* AgGaTe2 (silver gallium ditelluride) in I-42d, No. 122: PBEsol volume 30 Å^3/atom [experiment: volume = 29.51 Å³/atom (diffraction)]
* CdGe2Br6 in C2/m, No. 12: r2SCAN+rVV10 volume 29 Å^3/atom
* TiAl2SrO6 in R-3, No. 148: HSE06 calculated band gap Eg 5.1 eV
* Zn2MgTe3 in Cmc21, No. 36: CAM-B3LYP calculated minimum direct band gap 5.058 eV